Simulation summary

According to r2SCAN+D4, Sc₃RhS₆ in C2/c, #15 has a bulk modulus B of 66 GPa.

According to r2SCAN+U, CdFe₁₆Ge₇O₃₂ in P-43m, #215 has a mass density of 5.52 g/cc, a decomposition energy (negative if stable) of 20 meV/atom and a N(EF) of 0.25 per eV per atom.

At the DFT-r2SCAN level, Zr₄O₃ in R-3m, #166 shows a mass density of 6.24 g/cc, a decomposition energy (negative if stable) of 226 meV/atom, a cohesive energy of 6.75 eV atom⁻¹ and a N(EF) of 0.46 per eV per atom.

According to B3LYP, Sr13YCu27PdO28 in P1 has a decomposition energy (negative if stable) of 27 meV/atom.

According to DFT-r2SCAN, double perovskite lanthanum magnesium titanate has a bulk modulus B of 158 GPa.

At the DFT-r2SCAN level, MoMn7As4 in P4mm shows an E_f of -0.29 eV atom⁻¹.

According to r2SCAN+rVV10, CsNaLu₂Te₄ in Cmcm, #63 has a shear elastic modulus of 17 GPa and an elastic modulus of 44 GPa.

According to DFT-r2SCAN, CoNi₂Se in P4/nmm, #129 has a calculated electronic band gap of 0.00 eV.

At the DFT-r2SCAN level, Ti₃₀N₃₁ in P3m1, #156 shows a net spin moment of 0.00 μB/atom.

According to DFT-r2SCAN, PbCd₂HfO₆ in P2₁/c, #14 has a mass density of 9.12 g/cc and a cohesive energy of 4.76 eV atom⁻¹.

According to DFT (LDA), Mg₂AlNbO₆ in R3, #146 has a volume of 9.9 Å³/atom.

According to DFT-HSE06, wurtzite-stannite Cu2ZnGeS4 in Pmn21 has a net spin moment of 0.00 μB/atom.

At the r2SCANh level, Ag₂Ta₄O₁₁ in R-3c, #167 shows a calculated smallest valence-to-conduction band separation at the same k-point of 3.89 eV, a mass density of 9.05 g/cc and a decomposition energy (negative if stable) of -15 meV/atom. Measurements on it find a band gap of 3.9 eV (powder).

According to r2SCAN+rVV10, InGaI4 in Pnna has a mass density of 4.80 g/cc, a decomposition energy (negative if stable) of -2 meV/atom and a cohesive energy of 2.47 eV atom⁻¹.

According to DFT-r2SCAN, Hf3TiWC5 in Cm has a net spin moment of 0.00 μB/atom.

According to DFT-r2SCAN, the (1 0 -1) facet of Li₇Ag₃₂AuF₄₀ in P2, #3 (remark: perhaps lowered by a distortion) has a surface energy γ of 0.44 J/m^2.